Calculated properties

| Compound | Symmetry | Method | Result | lab value |
|---|---|---|---|---|
| AgTlSnCl6 | P312, #149 | PBEsol | C33 16.71 GPa; C44 7.79 GPa; Γ-point frequency of the computational cell's topmost phonon branch 281.6 cm⁻¹; polycrystalline Poisson's ratio ν (Hill average) 0.370; polycrystalline longitudinal sound velocity 2.478 km/s; S-wave velocity of the polycrystalline material 1.125 km/s | - |
| V2TaIr | P4_2/mmc, #131 | PBEsol | C33 474.4 GPa; C44 99.05 GPa; polycrystalline Poisson's ratio ν (Hill average) 0.289; polycrystalline longitudinal sound velocity 5.572 km/s; S-wave velocity of the polycrystalline material 3.035 km/s; Debye characteristic temperature from elastic data 412.9 K | - |
| Hf8In | I4/mmm, #139 | PBEsol | C33 142.8 GPa; C44 85.70 GPa; Γ-point frequency of the computational cell's topmost phonon branch 141.1 cm⁻¹; polycrystalline Poisson's ratio ν (Hill average) 0.286; polycrystalline longitudinal sound velocity 3.689 km/s; S-wave velocity of the polycrystalline material 2.019 km/s | - |
| CaZrP2O8 | P-3m1, #164 | LDA | C33 137.0 GPa; C44 55.04 GPa; polycrystalline Poisson's ratio ν (Hill average) 0.290; polycrystalline longitudinal sound velocity 6.829 km/s; S-wave velocity of the polycrystalline material 3.712 km/s; Debye characteristic temperature from elastic data 529.3 K | - |
| NbCoGe | P4/nmm, #129 | PBEsol | C33 392.1 GPa; C44 79.27 GPa; polycrystalline Poisson's ratio ν (Hill average) 0.298; polycrystalline longitudinal sound velocity 6.203 km/s; S-wave velocity of the polycrystalline material 3.327 km/s; Debye characteristic temperature from elastic data 460.0 K | - |
| NbNi6Cd | P4/mmm | HSE06 | C33 254.0 GPa; C44 104.7 GPa; polycrystalline Poisson's ratio ν (Hill average) 0.309; polycrystalline longitudinal sound velocity 5.563 km/s; S-wave velocity of the polycrystalline material 2.925 km/s; Debye characteristic temperature from elastic data 422.7 K | - |
| RuCuAl | P4/nmm, #129 | PBEsol | C33 262.9 GPa; C44 148.6 GPa; polycrystalline Poisson's ratio ν (Hill average) 0.281; polycrystalline longitudinal sound velocity 6.263 km/s; S-wave velocity of the polycrystalline material 3.459 km/s; Debye characteristic temperature from elastic data 491.9 K | - |
| Sc2Ru3Pt | R-3m, #166 | PBEsol | C33 344.5 GPa; C44 93.28 GPa; polycrystalline Poisson's ratio ν (Hill average) 0.330; polycrystalline longitudinal sound velocity 5.577 km/s; S-wave velocity of the polycrystalline material 2.812 km/s; Debye characteristic temperature from elastic data 371.5 K | - |
| Ga2CO | R-3m | HSE06 | C33 377.9 GPa; C44 64.66 GPa; polycrystalline Poisson's ratio ν (Hill average) 0.314; polycrystalline longitudinal sound velocity 6.754 km/s; S-wave velocity of the polycrystalline material 3.514 km/s; Debye characteristic temperature from elastic data 527.2 K | - |
| CsRbH2Br4 | I422, #97 | PBEsol | C33 15.36 GPa; C44 4.85 GPa; polycrystalline Poisson's ratio ν (Hill average) 0.300; polycrystalline longitudinal sound velocity 2.291 km/s; S-wave velocity of the polycrystalline material 1.223 km/s; Debye characteristic temperature from elastic data 128.3 K | - |
| CaPtLi2 | P4/mmm, #123 | optPBE-vdW | C33 49.54 GPa; C44 15.13 GPa; direction-averaged ωp 4.022 eV; basal-plane Drude plasma energy ħω_p 3.607 eV; c-axis unscreened plasma energy 4.743 eV; direction-averaged resistivity scaling figure of merit (ρ0λ) 20.93 10⁻¹⁶ Ω m² | - |
| CaScCu2Si2 | P-3m1, #164 | HSE12 | C33 91.11 GPa; C44 41.65 GPa; polycrystalline Poisson's ratio ν (Hill average) 0.235; polycrystalline longitudinal sound velocity 5.953 km/s; S-wave velocity of the polycrystalline material 3.503 km/s; Debye characteristic temperature from elastic data 442.3 K | - |
| Ag2TlBSe4 | I-4, #82 | PBEsol | C33 73.63 GPa; C44 18.00 GPa; polycrystalline Poisson's ratio ν (Hill average) 0.381; polycrystalline longitudinal sound velocity 3.532 km/s; S-wave velocity of the polycrystalline material 1.551 km/s; Debye characteristic temperature from elastic data 182.4 K | - |
| Ba3Ti2SnO9 | P-3m1, #164 | PBEsol | C33 319.7 GPa; C44 104.6 GPa; polycrystalline Poisson's ratio ν (Hill average) 0.239; polycrystalline longitudinal sound velocity 6.912 km/s; S-wave velocity of the polycrystalline material 4.050 km/s; Debye characteristic temperature from elastic data 568.7 K | - |
| zirconium germanate | I4_1/amd, #141 | optPBE-vdW | C33 397.9 GPa; C44 82.55 GPa; polycrystalline Poisson's ratio ν (Hill average) 0.313; polycrystalline longitudinal sound velocity 7.583 km/s; S-wave velocity of the polycrystalline material 3.959 km/s; Debye characteristic temperature from elastic data 573.8 K | - |
| InAl3P3Sb | P3m1, #156 | rVV10 | C33 139.2 GPa; C44 28.16 GPa; polycrystalline Poisson's ratio ν (Hill average) 0.268; hardness (Vickers, empirical estimate) 5.330 GPa; polycrystalline longitudinal sound velocity 5.668 km/s; S-wave velocity of the polycrystalline material 3.191 km/s | - |
| BaSrAsI | R3m, #160 | optB88-vdW | C33 43.12 GPa; C44 18.36 GPa; polycrystalline Poisson's ratio ν (Hill average) 0.250; polycrystalline longitudinal sound velocity 3.364 km/s; S-wave velocity of the polycrystalline material 1.942 km/s; Debye characteristic temperature from elastic data 188.9 K | - |
| ZrNiAl | P6_3/mmc, #194 | PBEsol | C33 266.1 GPa; C44 67.07 GPa; direction-averaged ωp 4.297 eV; basal-plane Drude plasma energy ħω_p 3.724 eV; c-axis unscreened plasma energy 5.260 eV; direction-averaged resistivity scaling figure of merit (ρ0λ) 13.00 10⁻¹⁶ Ω m² | - |
| YB2C2 | I4/mcm, #140 | PBEsol | C33 224.7 GPa; C44 85.01 GPa; polycrystalline Poisson's ratio ν (Hill average) 0.227; polycrystalline longitudinal sound velocity 8.839 km/s; S-wave velocity of the polycrystalline material 5.255 km/s; Debye characteristic temperature from elastic data 804.3 K | YB2C2 (P4/mbm): Debye temperature 680 K (polycrystal, calorimetric, T^3 term of the heat capacity) |
| PbCd4Se5 | I-4 | PBEsol | C33 57.47 GPa; C44 9.61 GPa; polycrystalline Poisson's ratio ν (Hill average) 0.416; polycrystalline longitudinal sound velocity 3.170 km/s; S-wave velocity of the polycrystalline material 1.203 km/s; Debye characteristic temperature from elastic data 130.7 K | - |
| InBN2 | I-42d | PBEsol | C33 249.7 GPa; C44 173.6 GPa; polycrystalline Poisson's ratio ν (Hill average) 0.270; polycrystalline longitudinal sound velocity 7.676 km/s; S-wave velocity of the polycrystalline material 4.308 km/s; Debye characteristic temperature from elastic data 673.3 K | - |
| InGa2BSb4 | R3m, #160 | PBEsol | C33 121.5 GPa; C44 26.65 GPa; polycrystalline Poisson's ratio ν (Hill average) 0.274; hardness (Vickers, empirical estimate) 4.412 GPa; polycrystalline longitudinal sound velocity 4.046 km/s; S-wave velocity of the polycrystalline material 2.256 km/s | - |
| NiAuIn4 | P4/mmm, #123 | HSE06 | C33 119.3 GPa; C44 40.43 GPa; polycrystalline Poisson's ratio ν (Hill average) 0.310; polycrystalline longitudinal sound velocity 3.737 km/s; S-wave velocity of the polycrystalline material 1.960 km/s; Debye characteristic temperature from elastic data 234.7 K | - |
| Zn2GeSiN4 | I-4, #82 | GAM | C33 247.9 GPa; C44 157.6 GPa; polycrystalline Poisson's ratio ν (Hill average) 0.228; polycrystalline longitudinal sound velocity 7.716 km/s; S-wave velocity of the polycrystalline material 4.580 km/s; Debye characteristic temperature from elastic data 673.4 K | - |
| ZrTaAg | P4/nmm, #129 | PBEsol | C33 183.4 GPa; C44 72.03 GPa; direction-averaged ωp 4.810 eV; basal-plane Drude plasma energy ħω_p 5.144 eV; c-axis unscreened plasma energy 4.060 eV; direction-averaged resistivity scaling figure of merit (ρ0λ) 9.707 10⁻¹⁶ Ω m² | - |
| LaIn2NC2 | P-3m1, #164 | r²SCAN | C33 200.5 GPa; C44 26.80 GPa; polycrystalline Poisson's ratio ν (Hill average) 0.386; polycrystalline longitudinal sound velocity 4.796 km/s; S-wave velocity of the polycrystalline material 2.064 km/s; Debye characteristic temperature from elastic data 280.1 K | - |
| Ba4AgZn | P4/mmm | PBEsol | C33 24.73 GPa; C44 9.17 GPa; direction-averaged ωp 3.155 eV; basal-plane Drude plasma energy ħω_p 3.401 eV; c-axis unscreened plasma energy 2.596 eV; direction-averaged resistivity scaling figure of merit (ρ0λ) 18.88 10⁻¹⁶ Ω m² | - |
| Zr2NiAs4 | P-4m2, #115 | HSE06 | C33 178.3 GPa; C44 76.56 GPa; polycrystalline Poisson's ratio ν (Hill average) 0.289; polycrystalline longitudinal sound velocity 5.532 km/s; S-wave velocity of the polycrystalline material 3.014 km/s; Debye characteristic temperature from elastic data 384.3 K | - |
| TiRu4Zn2Ge | P4/mmm, #123 | PBEsol | C33 324.2 GPa; C44 124.6 GPa; polycrystalline Poisson's ratio ν (Hill average) 0.309; polycrystalline longitudinal sound velocity 5.979 km/s; S-wave velocity of the polycrystalline material 3.142 km/s; Debye characteristic temperature from elastic data 440.3 K | - |
| Ti2N2O | I4/mmm, #139 | r²SCAN | C33 262.0 GPa; C44 30.97 GPa; polycrystalline Poisson's ratio ν (Hill average) 0.382 | - |
| Ti7TaC4 | R3m | HSE06 | C33 341.0 GPa; C44 66.86 GPa; polycrystalline Poisson's ratio ν (Hill average) 0.299; polycrystalline longitudinal sound velocity 6.669 km/s; S-wave velocity of the polycrystalline material 3.568 km/s; Debye characteristic temperature from elastic data 501.4 K | - |
| La2YO3 | P-3m1 | GAM | C33 157.6 GPa; C44 75.27 GPa; polycrystalline Poisson's ratio ν (Hill average) 0.245; polycrystalline longitudinal sound velocity 5.328 km/s; S-wave velocity of the polycrystalline material 3.095 km/s; Debye characteristic temperature from elastic data 399.7 K | - |